First-principles data

N2OTi2 (space group Cmc21)
functional: PBE
longest distance from Ti to its first shell of neighbours: 1.930 Å

NbO (space group Pm-3m), (001) plane strained biaxially by -1%
functional: MACE-MPA-0 (machine-learned potential)
remark: without LO-TO splitting
top optical phonon: 474 cm⁻¹

CrFe4 (space group C2/m)
functional: PBEsol
energy of formation: 0.03 eV per atom

SiSn (space group Pmma), (001) plane strained biaxially by -1.6%
functional: LDA
energy relative to the unstrained cell: 4.109 meV/atom
mean in-plane stress, positive in tension: -1.717 GPa

AgBiBr5Cs2I (space group I4mm)
functional: PBE
mean electron mass: 0.27 electron masses

CdCu2S2SnTe2 (space group Fmm2)
functional: SevenNet-l3i5 (machine-learned potential)
volume: 26.0 Å³ per atom

BiSbSe2Te (space group R3m), -1.5% biaxial strain in the (0001) plane
functional: revPBE+D3
volume: 29.2 Å³ per atom

IrPtSi2 (space group P21/m), +1.5% biaxial strain in the (010) plane
functional: PBEsol
volume: 14.7 Å³ per atom

S2Zr (space group Fm-3m)
functional: PBE
remark: doubtful
density of states within about 0.2 eV of the Fermi level: 0.124 states/eV per atom

O2Si (space group P6422), (0001) plane strained biaxially by +0.8%
functional: PBEsol
lowest optical phonon at the zone centre (negative if imaginary): -49.16 cm⁻¹

FeNi2Pt (space group C2/m)
functional: PBE
density: 12.16 g/cm³
mean distance to the nearest neighbour: 2.558 Å
lattice constant a: 8.556 Å
lattice constant b: 2.653 Å
lattice constant c: 4.516 Å
β of the conventional cell: 101.1 °

wurtzite GeSi (space group P63mc)
functional: HSE06
calculated band gap: 1.00 eV
measured: Si0.5Ge0.5 (alloy, amorphous): optical gap 1.43 eV (film, hydrogenated a-Si,Ge:H, about 50 at.% Ge, magnetron sputtered, Tauc plot)

2H-CuO2Sc (space group P63/mmc), (0001) plane strained biaxially by -3%
functional: PBEsol
volume: 12.0 Å³ per atom
measured: unstrained CuO2Sc (P63/mmc): volume 12.74 Å³/atom (290 K, diffraction)

N2SnZn (space group R3m)
functional: LDA
energy of formation: -0.15 eV per atom

AgCuO (space group Cmcm), (100) plane strained biaxially by +3%, remaining dimensions unchanged
functional: PBEsol
mean distance to the nearest neighbour: 2.007 Å
shortest distance from O to its first shell of neighbours: 1.824 Å
longest distance from O to its first shell of neighbours: 1.824 Å

Co3RuSi8 (space group C2/m)
functional: revTPSS
volume: 13.0 Å³ per atom

1T-NbSe2 (space group P-3m1), on the lattice of CrSe2
functional: PBE
calculated band gap: 0.00 eV
measured: unstrained NbSe2 (2H, P63/mmc): band gap 0 eV (a metal, no gap)

MgO6Sn2Zn (space group R3), same cell size and shape as CdZnSn2O6
functional: HSE06
calculated band gap: 3.20 eV

HfO6SnSr2 (space group P4/mmm)
functional: HSE06@PBE
calculated band gap: 4.47 eV

GeIr4Si (space group P-6m2), P = 6 GPa
functional: PBEsol
density of states within about 0.2 eV of the Fermi level: 0.473 states/eV per atom

CoMn2Ni (space group P2/m), (001) plane strained biaxially by -1.2%
functional: r²SCAN
density of states within about 0.2 eV of the Fermi level: 1.465 states/eV per atom
mean Fermi velocity: 2.813 10⁵ m/s

Al3GaO6 (space group R-3), (0001) plane strained biaxially by -1%
functional: LDA
volume: 9.0 Å³ per atom

FeIP (space group Pmn21)
functional: r²SCAN
mean electron mass: 1.91 electron masses

Co2Fe3Mn (space group Cmmm)
functional: PBE
energy of formation: 0.01 eV per atom

C2CsLuO6 (space group C2/c), +2% uniaxial strain parallel to [100]
functional: PET-OMat-S (machine-learned potential)
volume: 15.9 Å³ per atom

Hf3NbO8 (space group Amm2), (001) plane strained biaxially by +0.75%
functional: PBE
lattice constant a: 3.623 Å
lattice constant b: 7.244 Å
lattice constant c: 10.42 Å
density: 9.189 g/cm³
mean distance to the nearest neighbour: 2.062 Å
shortest distance from O to its first shell of neighbours: 2.033 Å

ZrSe2, sheet
functional: PBEsol
ionization potential: 5.52 eV

Br4NaSb, 2D slab, same cell size and shape as AgSbBr4
functional: PBEsol
ionization potential: 6.67 eV

alpha-Ti
functional: PET-OMat-S (machine-learned potential)
elastic Debye temperature: 463.9 K
measured: Debye temperature 420 K (α, calorimetric)

L12 Pt3In (space group Pm-3m)
functional: r²SCAN
density: 17.91 g/cm³
mean distance to the nearest neighbour: 2.842 Å
lattice constant a: 4.019 Å
mean distance from the In site to its 12 nearest neighbours: 2.842 Å
measured: density 18.33 g/cm³ (yixunite), a = 3.992 Å (L1_2)

Ta3Te5Se (space group Cm)
functional: PET-OMat-S (machine-learned potential)
volume: 25.6 Å³ per atom

PbSnCdSe3 (space group I4mm), at 2 GPa
functional: PBEsol
change in volume: -3.330 %